Simulation summary

* NiCo3Se4S4 (C2/m, #12): r²SCAN (remark: doubtful: it includes the strain energy of another functional's geometry) energy of formation -0.3 eV/atom
* Sn5Ti3O16 (C2, #5): r²SCAN energy of formation -2.4 eV/atom
* CoGeTe (Pbca, #61): r²SCAN energy of formation -0.1 eV/atom
* Ga4Ag2As2Se3S (C2, #5): GGA-PBEsol energy of formation -0.4 eV/atom
* VNbSb4 (Cm, #8): r2SCAN-L (remark: doubtful: it includes the strain energy of another functional's geometry) energy of formation -0.2 eV/atom
* Cu2BaGeSe4 (P3121, #152): SevenNet-l3i5 (machine-learned potential) energy of formation -0.7 eV/atom
* InPd2Zr3 (P4/mmm, #123): r²SCAN energy of formation -0.5 eV/atom
* PtMo4Ta5 (P4/mmm, #123): HSE (remark: doubtful: it includes the strain energy of another functional's geometry) energy of formation -0.3 eV/atom
* YAcCs2Te4 (Imm2, #44): r²SCAN energy of formation -1.7 eV/atom
* SnPb4GeBr12 (C2/m, #12): PET-OMAD-S (machine-learned potential) (remark: doubtful: it includes the strain energy of another functional's geometry) energy of formation -0.9 eV/atom
* LuY3LaP5 (Cm, #8): MACE-MPA-0 (machine-learned potential) energy of formation -1.6 eV/atom
* Cu3AsSe4 (Pmn21): r²SCAN energy of formation -0.2 eV/atom; vs experiment: Cu3AsSe4 (I-42m): formation enthalpy = -146.3 kJ/mol (powder, 298 K, EMF)